Computed values

We ran BEEF-vdW on CsGdZnTe$_{3}$ (cesium gadolinium zinc telluride) (Cmcm) (remark: in its own antiferromagnetic order) and found that its net magnetization is 0.00 μB per atom. When wolframite-type indium niobate is calculated with RPBE, the average volume per atom is 12.8 Å³/atom. Experiment gives InNbO4 (P2/c) a volume of 11.96 Å³/atom (diffraction). When antifluorite lithium sulfide (Fm-3m) is calculated with HSE06, the theoretical smallest direct band-gap energy E$_{g}$,dir is 5.36 eV. We ran HSE06, corrected for spin-orbit coupling on RbAuI3 (C2/m) and found that its E$_{f}$ is -0.75 eV atom⁻¹.